compound; symmetry; case; theory; remark; result; observed
K2NiF4-type Ca₂SiO₄; -; -; DFT-HSE06; -; "calculated widest gap in the density of states around EF 6.145 eV; calculated highest occupied to lowest unoccupied eigenvalue gap 6.145 eV"; -
tetragonal Ge₂Si₃; #80; B substituting for Si (next to 1 Ge and 3 Si), substitution level 1/24; DFT-PBEsol; -; "calculated widest gap in the density of states around EF 0.357 eV; calculated highest occupied to lowest unoccupied eigenvalue gap 0.000 eV"; -
NiAsO2; P1; neutral O vacancy (site 2 of 4), 32-atom cell; HSEsol; not the ground state; "calculated widest gap in the density of states around EF 1.501 eV; calculated highest occupied to lowest unoccupied eigenvalue gap 1.501 eV; net spin magnetic moment per cell 8 μB; maximum local spin moment 1.704 μB"; -
triclinic NaAuPbTe₂; #2; neutral interstitial Pb, simulation box of 30 atoms; DFT (LDA); -; "calculated widest gap in the density of states around EF 0.296 eV; calculated highest occupied to lowest unoccupied eigenvalue gap 0.296 eV"; -
orthorhombic MgSnO₂; #39; neutral vacant O site (5-fold site), simulation box of 32 atoms; RS-DDH; -; "calculated widest gap in the density of states around EF 1.496 eV; calculated highest occupied to lowest unoccupied eigenvalue gap 1.496 eV"; -
orthorhombic perovskite ScAlO₃; -; -; DD-r2SCANH; -; "calculated widest gap in the density of states around EF 7.708 eV; calculated highest occupied to lowest unoccupied eigenvalue gap 7.708 eV"; -
orthorhombic CsLiFeS₂; #67; P substituting for S, substitution level 1/12; DFT-r2SCAN; -; "calculated widest gap in the density of states around EF 0.523 eV; calculated highest occupied to lowest unoccupied eigenvalue gap 0.164 eV"; -
monoclinic In₄Al₂NP₅; #6; Si substituting for Al (site 2 of 2), substitution level 1/4; DFT-HSE06; -; "calculated widest gap in the density of states around EF 0.305 eV; calculated highest occupied to lowest unoccupied eigenvalue gap 0.000 eV"; -
orthorhombic K₃NbSe₂Te₂; #42; Bi substituting for Te, substitution level 1/8; DSH; -; "calculated widest gap in the density of states around EF 1.477 eV; calculated highest occupied to lowest unoccupied eigenvalue gap 1.477 eV; net spin magnetic moment per cell 1 μB; maximum local spin moment 0.407 μB"; -
tetragonal HgZnC₄N₄Se₄; #82; -; DD-r2SCANH; -; "calculated widest gap in the density of states around EF 4.357 eV; calculated highest occupied to lowest unoccupied eigenvalue gap 4.357 eV"; -
α-PbO2-type SnO2; Pbcn; -; WC; -; "calculated widest gap in the density of states around EF 1.370 eV; calculated highest occupied to lowest unoccupied eigenvalue gap 1.370 eV"; SnO2 (Pbcn): band gap 3.74 eV (film, optical transmission)
rhombohedral YSc₅InN₇; #160; -; DFT-HSE06; -; "calculated widest gap in the density of states around EF 1.295 eV; calculated highest occupied to lowest unoccupied eigenvalue gap 1.295 eV"; -
CaAlSiO4F; C2/c; Ge substituting for Al, 1 in 6; r2SCAN+rVV10; -; "calculated widest gap in the density of states around EF 3.235 eV; calculated highest occupied to lowest unoccupied eigenvalue gap 0.749 eV"; -
ilmenite-type ZnTiO₃; #148; Ga substituting for Zn, substitution level 1/8; DFT-HSE06; doubtful: the k-mesh, or the interpolation on it, may be too coarse; "calculated widest gap in the density of states around EF 4.245 eV; calculated highest occupied to lowest unoccupied eigenvalue gap 0.182 eV"; undoped ZnTiO3 (R-3): band gap 3.06 eV
rhombohedral K₄Ta₃NbO₁₂; #166; Ca substituting for K (site 1 of 2), substitution level 1/8; DFT-PBEsol; -; "calculated widest gap in the density of states around EF 2.115 eV; calculated highest occupied to lowest unoccupied eigenvalue gap 0.000 eV"; -
cinnabar (HgS); P3221; Cd substituting for Hg, 8.33% Cd; DFT (LDA); -; "calculated widest gap in the density of states around EF 1.237 eV; calculated highest occupied to lowest unoccupied eigenvalue gap 1.237 eV"; undoped HgS (P3221): band gap 2.27 eV (roughly, an optical gap, at an unstated temperature)
tetragonal Tl₃CoCl₅; #140; -; DFT (LDA); doubtful; calculated widest gap in the density of states around EF 0.737 eV; -
tetragonal Rb₂CdCl₂Br₂; #139; Te substituting for Br, substitution level 1/10; DD-r2SCANH; doubtful; calculated widest gap in the density of states around EF 3.056 eV; -
monoclinic Cd₂SeTe; #8; -; DFT-r2SCAN; -; "calculated widest gap in the density of states around EF 0.757 eV; calculated highest occupied to lowest unoccupied eigenvalue gap 0.757 eV"; -
monoclinic K₂PbHfSe₄; #10; neutral interstitial Se, simulation box of 32 atoms; DFT-HSE06; -; "calculated widest gap in the density of states around EF 1.199 eV; calculated highest occupied to lowest unoccupied eigenvalue gap 1.199 eV"; -
rutile GeO2; P42/mnm; P substituting for Ge, 1 in 16; DFT-HSE06; -; "calculated widest gap in the density of states around EF 3.325 eV; calculated highest occupied to lowest unoccupied eigenvalue gap 0.000 eV"; undoped GeO2 (rutile, P42/mnm): band gap 4.68 eV
rhombohedral LiScTi₂O₆; #146; Bi substituting for Ti (6-fold site), substitution level 1/8; TM; -; "calculated widest gap in the density of states around EF 1.503 eV; calculated highest occupied to lowest unoccupied eigenvalue gap 0.182 eV"; -
orthorhombic BaScCuTe₃; #63; Pb substituting for Ba, substitution level 1/6; HISS; -; "calculated widest gap in the density of states around EF 1.252 eV; calculated highest occupied to lowest unoccupied eigenvalue gap 1.252 eV"; -
monoclinic SnF₂; -; neutral H in an interstitial position, simulation box of 48 atoms; DFT-r2SCAN; -; "calculated widest gap in the density of states around EF 2.211 eV; calculated highest occupied to lowest unoccupied eigenvalue gap 0.841 eV"; -
monoclinic CsLiMgS₂; #12; Br substituting for S (5-fold site), substitution level 1/12; HSE06+SOC; doubtful: the run may have ended in a false, metastable or unconverged electronic or spin state; calculated widest gap in the density of states around EF 3.630 eV; -
orthorhombic CsRbPdSe₂; #44; neutral vacant Rb site, simulation box of 35 atoms; DFT-HSE06; doubtful: the k-mesh, or the interpolation on it, may be too coarse; calculated widest gap in the density of states around EF 1.773 eV; -
rock-salt SnSe; -; -; PBE0-1/3; doubtful; "calculated widest gap in the density of states around EF 0.320 eV; calculated highest occupied to lowest unoccupied eigenvalue gap 0.320 eV"; SnSe (orthorhombic, Pnma): band gap 0.9 eV
tetragonal ZrO₂; -; -; DFT-HSE06; -; "calculated widest gap in the density of states around EF 5.724 eV; calculated highest occupied to lowest unoccupied eigenvalue gap 5.724 eV"; band gap 5.8 eV (tetragonal)
LaOH; F-43m; N substituting for O, 1 in 8; MVS; -; "calculated widest gap in the density of states around EF 3.249 eV; calculated highest occupied to lowest unoccupied eigenvalue gap 0.000 eV"; -
cubic Hf₃N₄; #220; Te substituting for Hf, substitution level 1/24; DFT-HSE06; -; "calculated widest gap in the density of states around EF 1.891 eV; calculated highest occupied to lowest unoccupied eigenvalue gap 1.891 eV"; "undoped Hf3N4 (cubic Th3P4 type, I-43d): band gap 1.8 eV (nearly direct; spectroscopy combined with theory, soft X-ray spectroscopy)"
monoclinic Cs₂TlSb; #11; In substituting for Tl, 12.5% In-doped; HISS; -; "calculated widest gap in the density of states around EF 0.906 eV; calculated highest occupied to lowest unoccupied eigenvalue gap 0.906 eV"; -
monoclinic Zn₈S₃Se₂Te₃; #6; neutral vacant Te site (site 3 of 3), simulation box of 32 atoms; DD-r2SCANH; -; "calculated widest gap in the density of states around EF 2.238 eV; calculated highest occupied to lowest unoccupied eigenvalue gap 2.238 eV"; -